Simulation summary

calcium molybdenum oxide (CaMo₂O₄) [I4₁/amd] was studied in r2SCAN0, where its net magnetic moment equals 0.00 μB/atom.
iron fluoride (FeF₄) [Cmmm] (+1.5% strain along the [100] axis, no transverse cell relaxation) was studied in rVV10 (remark: not the ground state), where its highest zone-centre vibration of the computed cell equals 748.1 cm⁻¹, its largest spin moment on one atom equals 3.013 μB, its energy relative to the unstrained cell equals 0.234 meV/atom and its uniaxial stress, positive in tension equals 0.242 GPa.
Within DFT-PBEsol, V₂CSn MAX phase [P6₃/mmc] is found to have a phonon-limited resistivity at 300 K of 24.3 μΩ cm.
K3 Sb1 Te3 [R3m] was studied in DFT (r2SCAN), where its mean electron effective mass equals 0.64 m_e.
AgZn₅ intermetallic [P-62m] was studied in r2SCAN+SOC, where its density of states within about 0.2 eV of the Fermi level equals 0.146 states/eV per atom.
Within r2SCAN+SOC, Ge1 Sb1 Si1 [P-3m1] is found to have a volume of 30.7 Å³/atom.
lanthanum nickel tin germanide (LaNiSn₂Ge) [I4mm] was studied in DFT-PBEsol, where its calculated band gap equals 0.00 eV.
L12 NbRh₃ ((110) biaxial strain, ε = -1.5%) was studied in DFT (r2SCAN), where its volume equals 14.2 Å³/atom. Measurements on unstrained NbRh3 (Pm-3m) find a volume of 14.43 Å³/atom (diffraction).
Within DFT (r2SCAN), Ca₃CdRu₂Zn₆ intermetallic [R3m] is found to have a volume of 17.9 Å³/atom.
Within DFT (r2SCAN), MgCN2 [R-3m] (-1% biaxial strain in the (0001) plane) is found to have a volume of 10.7 Å³/atom.
Within DFT (r2SCAN), Hf2CN [Pmma] is found to have an electron-phonon coupling constant λ of 0.994 and an electrons' mean free path at 300 K of 3.641 nm.
Cd1 Cu2 Ge1 Te4 [I-42m] (+1.6% strain along the [001] axis, no transverse cell relaxation) was studied in r2SCAN+D3(BJ)-ATM, where its energy relative to the unstrained cell equals 1.558 meV/atom and its uniaxial stress, positive in tension equals 1.098 GPa.